Simulation summary

cubic CdTe
functional: AFQMC
volume: 34.4 Å³ per atom
expt.: volume 34.01 Å³/atom (diffraction)

Ba2SrCa (Cmm2)
functional: optB88-vdW
volume: 52.1 Å³ per atom

GaNbO4 (F-43m)
functional: r²SCAN
volume: 25.1 Å³ per atom
expt.: GaNbO4 (C2): volume 12.59 Å³/atom (diffraction)

SrTaNO<sub>2</sub> (P4mm)
functional: r²SCAN
volume: 13.5 Å³ per atom

tetragonal SrC2 (I4/mmm), +1.2% biaxial strain in the (110) plane
functional: HSE
volume: 19.5 Å³ per atom
expt.: unstrained SrC2 (I4/mmm): volume 19.09 Å³/atom (diffraction)

Mg<sub>2</sub>Sc<sub>2</sub>Cu (I4/mmm), uniaxially strained by -1.5% along [100]
functional: HSE
volume: 20.9 Å³ per atom

Ge<sub>3</sub>O<sub>4</sub> (Pbam)
functional: r²SCAN
volume: 12.9 Å³ per atom

BaPtSn<sub>2</sub>Si (I4mm)
functional: LDA+U
volume: 23.3 Å³ per atom

Au<sub>6</sub>Ag (P4/mmm)
functional: r²SCAN
volume: 18.8 Å³ per atom

AgInS<sub>2</sub> (P3m1)
functional: r²SCAN
volume: 24.9 Å³ per atom
expt.: AgInS2 (R-3m): volume 19.76 Å³/atom (diffraction)

LiCuAl<sub>2</sub>Se<sub>4</sub> (I-4)
functional: GGA-PBEsol
volume: 21.9 Å³ per atom

LaBiAl<sub>2</sub>O<sub>6</sub> (I4mm)
functional: MACE-MPA-0 (machine-learned potential)
volume: 11.4 Å³ per atom

Tl<sub>2</sub>AsPF<sub>8</sub> (C2)
functional: DFT-LDA
volume: 16.8 Å³ per atom

Ti3GaC2 (P63/mmc)
functional: r²SCAN
volume: 12.5 Å³ per atom

ordered BeMgS<sub>0.5</sub>Te<sub>1.5</sub> (Pmm2)
functional: GGA-PBEsol
volume: 24.8 Å³ per atom

NbPtMo<sub>2</sub>S<sub>8</sub> (P-6m2)
functional: rVV10
volume: 19.3 Å³ per atom